Simulation summary

MnFeAuC (P2/m) / r2SCAN / volume 12 Å³/atom
NbSn3S8 (P-3m1) / rVV10 / volume 23 Å³/atom
GeVCSn (Cc), at 5 GPa / r2SCAN / volume 15 Å³/atom
Cr3B4 (Immm) / r2SCAN / volume 8 Å³/atom; vs expt.: volume = 8.20 Å³/atom (diffraction)
tetragonal tungsten(VI) oxide (P4/nmm), (100) biaxial strain, ε = -2.4% / rev-vdW-DF2 / volume 14 Å³/atom; vs expt.: unstrained WO3 (P4/nmm): volume = 13.83 Å³/atom (diffraction)
Ge (C2/m) / GFN1-xTB (tight binding) / volume 25 Å³/atom; vs expt.: Ge (Fd-3m): volume = 22.64 Å³/atom (298 K, diffraction)
InSiTe2S (C2) / r2SCAN+D3(BJ) / volume 28 Å³/atom
ZrVS3Se (P3m1) / r2SCAN+rVV10 / volume 21 Å³/atom
NaLa2TaO6 (P2_1/c) / CHGNet 0.3.0 (machine-learned potential) / volume 14 Å³/atom
AlB3N4 (P-4m2) / PET-OMAD-S (machine-learned potential) / volume 7 Å³/atom
B19 TiAu martensite, (001) biaxial strain, ε = +1% / AM05 / volume 16 Å³/atom; vs expt.: unstrained TiAu (Pm-3m): volume = 17.23 Å³/atom (diffraction)
Ti2TaNb3 (P3m1) / r2SCAN / volume 18 Å³/atom